Simulation summary

We ran PBEsol on monoclinic Mg4Pb4S7Se (#8) (biaxially strained by +1% in the (100) plane) and found that its lattice parameter a is 16.38 angstrom, its b-axis lattice constant is 8.727 angstrom, its cell parameter along the c axis is 6.071 angstrom, its crystallographic density Dx is 4.704 g/cm3, its mean nearest-neighbour (NN) spacing is 2.565 angstrom and its shortest Mg nearest-neighbour distance is 2.442 angstrom.
We ran PBE on hexagonal Nb5VN6 (#187) (biaxially strained by -2% in the (11-20) plane) and found that its lattice parameter a is 2.923 angstrom, its cell parameter along the c axis is 16.14 angstrom, its crystallographic density Dx is 8.201 g/cm3, its mean nearest-neighbour (NN) spacing is 2.145 angstrom, its shortest V nearest-neighbour distance is 2.080 angstrom and its longest V–X distance (X = first-shell neighbor) is 2.119 angstrom.
When rutile cobalt(II) fluoride (biaxially strained by -1.6% in the (001) plane) is calculated with PBEsol, the lattice parameter a is 4.542 angstrom, the cell parameter along the c axis is 3.237 angstrom, the crystallographic density Dx is 4.821 g/cm3, the mean nearest-neighbour (NN) spacing is 1.956 angstrom, the shortest Co nearest-neighbour distance is 1.956 angstrom and the longest Co–X distance (X = first-shell neighbor) is 2.048 angstrom. When unstrained CoF2 (rutile, P42/mnm) is measured, a = 4.695, c = 3.18 Å. When unstrained CoF2 (tetragonal, P42/mnm) is measured, the density is 4.46 g/cm³.
We ran r2SCAN on a 2D form of SnTiSSe3 (uniaxial Δa/a0 = +2%, with a the shortest lattice vector) and found that its lattice parameter a is 3.721 angstrom, its b-axis lattice constant is 6.435 angstrom, its mean nearest-neighbour (NN) spacing is 2.544 angstrom, its thickness between the outermost atoms is 3.091 angstrom, its shortest S nearest-neighbour distance is 2.393 angstrom and its longest S–X distance (X = first-shell neighbor) is 2.612 angstrom.
We ran PBE on cubic PbMn6Tb12 (#204) and found that its lattice parameter a is 9.795 angstrom.
When trigonal Al2Ni (#164) is calculated with PBEsol, the lattice parameter a is 2.783 angstrom, the cell parameter along the c axis is 6.063 angstrom, the crystallographic density Dx is 4.600 g/cm3 and the mean nearest-neighbour (NN) spacing is 2.455 angstrom.
We ran PBEsol on orthorhombic AlFeF5 (#71) and found that its lattice parameter a is 3.587 angstrom, its b-axis lattice constant is 6.200 angstrom, its cell parameter along the c axis is 7.487 angstrom, its crystallographic density Dx is 3.547 g/cm3, its mean nearest-neighbour (NN) spacing is 1.829 angstrom and its shortest Fe nearest-neighbour distance is 1.933 angstrom. When it is measured, a = 3.557, b = 6.203, c = 7.429 Å (diffraction, on the paper's own axes).
When Si3C2 (R3m) (-3% biaxial strain in the (0001) plane) is calculated with rev-vdW-DF2, the lattice parameter a is 3.034 angstrom, the cell parameter along the c axis is 43.13 angstrom, the crystallographic density Dx is 3.138 g/cm3, the mean nearest-neighbour (NN) spacing is 1.915 angstrom, the shortest C nearest-neighbour distance is 1.612 angstrom and the longest C–X distance (X = first-shell neighbor) is 1.897 angstrom.
We ran PBEsol on hexagonal Pt4MgLi (#174) and found that its lattice parameter a is 4.733 angstrom, its cell parameter along the c axis is 4.519 angstrom, its crystallographic density Dx is 15.37 g/cm3 and its mean nearest-neighbour (NN) spacing is 2.718 angstrom.
We ran PBEsol on trigonal CdY2Se4 (#156) (at 1.5 GPa) and found that its lattice parameter a is 4.603 angstrom, its cell parameter along the c axis is 12.02 angstrom, its crystallographic density Dx is 4.562 g/cm3 and its mean nearest-neighbour (NN) spacing is 2.612 angstrom.
We ran PBE on ZrWO2 (P-6) (at 2 GPa) and found that its lattice parameter a is 4.933 angstrom, its cell parameter along the c axis is 6.829 angstrom, its crystallographic density Dx is 10.63 g/cm3, its mean nearest-neighbour (NN) spacing is 2.160 angstrom, its shortest W nearest-neighbour distance is 2.226 angstrom and its longest W–X distance (X = first-shell neighbor) is 2.277 angstrom.
We ran PBE on monoclinic Pd4HfCaP4 (#12) (ε_[010] = +2%, uniaxial) and found that its lattice parameter a is 10.76 angstrom, its b-axis lattice constant is 4.091 angstrom, its cell parameter along the c axis is 8.240 angstrom, its crystallographic density Dx is 7.537 g/cm3, its mean nearest-neighbour (NN) spacing is 2.425 angstrom and its shortest Pd nearest-neighbour distance is 2.343 angstrom.
We ran r2SCAN on Au2Pb (Fd-3m) and found that its lattice parameter a is 8.047 angstrom, its crystallographic density Dx is 15.32 g/cm3, its mean nearest-neighbour (NN) spacing is 3.009 angstrom, its shortest Au nearest-neighbour distance is 2.845 angstrom and its longest Au–X distance (X = first-shell neighbor) is 2.845 angstrom. Experimentally, it has a = 7.91 Å (C15 (Cu2Mg type)).
When cubic CdCrDy4 (#216) is calculated with PBE, the lattice parameter a is 13.69 angstrom.
When trigonal TaGaCGe (#156) (biaxially strained by +2% in the (0001) plane) is calculated with PBE, the lattice parameter a is 3.415 angstrom, the cell parameter along the c axis is 14.20 angstrom, the crystallographic density Dx is 7.765 g/cm3, the mean nearest-neighbour (NN) spacing is 2.227 angstrom, the longest Ga–X distance (X = first-shell neighbor) is 2.631 angstrom and the ε⊥ (normal to the (0001) plane) is -1.542 %.
We ran PBE on hexagonal PdAgCo2 (#187) (ε_[1-100] = +0.8%, uniaxial) and found that its lattice parameter a is 2.714 angstrom, its cell parameter along the c axis is 26.49 angstrom, its crystallographic density Dx is 9.846 g/cm3, its mean nearest-neighbour (NN) spacing is 2.655 angstrom, its shortest Pd nearest-neighbour distance is 2.624 angstrom and its longest Pd–X distance (X = first-shell neighbor) is 2.714 angstrom.
When rhombohedral NbCo3Li2O8 (#166) is calculated with PBE, the lattice parameter a is 5.836 angstrom, the cell parameter along the c axis is 14.03 angstrom, the crystallographic density Dx is 4.956 g/cm3, the mean nearest-neighbour (NN) spacing is 1.931 angstrom, the shortest Co nearest-neighbour distance is 1.931 angstrom and the longest Co–X distance (X = first-shell neighbor) is 1.949 angstrom.
We ran PBEsol on a 2D form of Bi2Te3 (bismuth telluride) and found that its lattice parameter a is 4.338 angstrom, its mean nearest-neighbour (NN) spacing is 3.076 angstrom and its thickness between the outermost atoms is 7.502 angstrom.
When orthorhombic TiZr2Pb3O9 (#38) is calculated with PBEsol, the lattice parameter a is 4.055 angstrom, the b-axis lattice constant is 5.753 angstrom, the cell parameter along the c axis is 17.66 angstrom, the crystallographic density Dx is 8.030 g/cm3 and the mean nearest-neighbour (NN) spacing is 2.056 angstrom.
When orthorhombic Pd8Ge3Si (#25) is calculated with PBEsol, the lattice parameter a is 4.330 angstrom, the b-axis lattice constant is 5.567 angstrom, the cell parameter along the c axis is 7.191 angstrom, the crystallographic density Dx is 10.51 g/cm3 and the mean nearest-neighbour (NN) spacing is 2.506 angstrom.
We ran PBE on hexagonal VNb2Ta3N6 (#174) and found that its lattice parameter a is 5.194 angstrom, its cell parameter along the c axis is 5.760 angstrom, its crystallographic density Dx is 10.66 g/cm3, its mean nearest-neighbour (NN) spacing is 2.075 angstrom, its shortest N nearest-neighbour distance is 2.036 angstrom and its longest N–X distance (X = first-shell neighbor) is 2.175 angstrom.
We ran PBEsol on In3GaO6 (R3) and found that its lattice parameter a is 5.379 angstrom, its cell parameter along the c axis is 14.19 angstrom, its crystallographic density Dx is 7.146 g/cm3 and its mean nearest-neighbour (NN) spacing is 2.047 angstrom.
When orthorhombic Zn8Rh3Gd3 (#71) is calculated with PBE+U, the lattice parameter a is 4.229 angstrom, the b-axis lattice constant is 9.468 angstrom and the cell parameter along the c axis is 12.76 angstrom.
We ran PBE on rhombohedral Pd9Mn2Sm (#166) and found that its lattice parameter a is 5.263 angstrom and its cell parameter along the c axis is 26.23 angstrom.
When hexagonal MnTe (manganese telluride) (#194) is calculated with PBEsol, the lattice parameter a is 3.971 angstrom, the crystallographic density Dx is 7.173 g/cm3, the mean nearest-neighbour (NN) spacing is 2.766 angstrom and the shortest Mn nearest-neighbour distance is 2.766 angstrom. In the lab, it shows a = 4.116, c = 6.661 Å (polycrystal, 4 K, neutron powder diffraction). In the lab, MnTe (hexagonal, P63/mmc) shows a density of 6 g/cm³ (298 K).
We ran PBE on AgCd (Pm-3m) and found that its lattice parameter a is 3.392 angstrom, its crystallographic density Dx is 9.373 g/cm3 and its mean nearest-neighbour (NN) spacing is 2.938 angstrom. Measurements on it find a = 3.32 Å (CsCl type).
When rhombohedral NiO (nickel oxide) (#166) (biaxially strained by +1.5% in the (0001) plane) is calculated with PBE, the lattice parameter a is 3.017 angstrom, the cell parameter along the c axis is 7.081 angstrom, the crystallographic density Dx is 6.666 g/cm3, the mean nearest-neighbour (NN) spacing is 2.104 angstrom, the shortest O nearest-neighbour distance is 2.104 angstrom and the longest O–X distance (X = first-shell neighbor) is 2.104 angstrom. As measured, unstrained NiO (NaCl type, rhombohedrally distorted, R-3m) has a = 4.18 Å. As measured, unstrained NiO (trigonal, R-3m) has a density of 6.79 g/cm³ (296 K, X-ray density).
When tetragonal Zn3Mg2O5 (#119) (at 12 GPa) is calculated with PBE, the lattice parameter a is 3.210 angstrom, the cell parameter along the c axis is 21.98 angstrom, the crystallographic density Dx is 4.760 g/cm3, the mean nearest-neighbour (NN) spacing is 1.940 angstrom, the shortest Mg nearest-neighbour distance is 1.929 angstrom and the longest Mg–X distance (X = first-shell neighbor) is 1.929 angstrom.
We ran PBEsol on rhombohedral Ga5P2As3 (#160) (ε_[11-20] = +0.75%, uniaxial) and found that its lattice parameter a is 3.939 angstrom, its cell parameter along the c axis is 48.19 angstrom, its crystallographic density Dx is 4.864 g/cm3, its mean nearest-neighbour (NN) spacing is 2.392 angstrom, its shortest Ga nearest-neighbour distance is 2.356 angstrom and its longest Ga–X distance (X = first-shell neighbor) is 2.451 angstrom.
When cubic EuTe (europium telluride) (#225) (ε_[111] = -2%, uniaxial) is calculated with PBEsol, the lattice parameter a is 6.359 angstrom, the crystallographic density Dx is 7.224 g/cm3, the mean nearest-neighbour (NN) spacing is 3.180 angstrom, the shortest Eu nearest-neighbour distance is 3.180 angstrom, the longest Eu–X distance (X = first-shell neighbor) is 3.180 angstrom and the mean transverse strain ε_trans is 0.667 %. As measured, unstrained EuTe (Fm-3m) has a density of 6.48 g/cm³. As measured, unstrained EuTe (NaCl type, Fm-3m) has a = 6.6 Å (298 K).
We ran PBE on B1 rubidium fluoride and found that its lattice parameter a is 5.743 angstrom, its crystallographic density Dx is 3.663 g/cm3, its mean nearest-neighbour (NN) spacing is 2.872 angstrom, its shortest Rb nearest-neighbour distance is 2.872 angstrom and its longest Rb–X distance (X = first-shell neighbor) is 2.872 angstrom. Experiment gives it a = 5.652 Å (fcc, 298 K) and a density of 3.74 g/cm³ (rock-salt).
When orthorhombic Si2GeO6 (#21) (biaxially strained by -2% in the (001) plane) is calculated with LDA, the lattice parameter a is 5.008 angstrom, the b-axis lattice constant is 8.804 angstrom, the cell parameter along the c axis is 5.786 angstrom, the crystallographic density Dx is 2.926 g/cm3, the mean nearest-neighbour (NN) spacing is 1.618 angstrom and the shortest Si nearest-neighbour distance is 1.601 angstrom.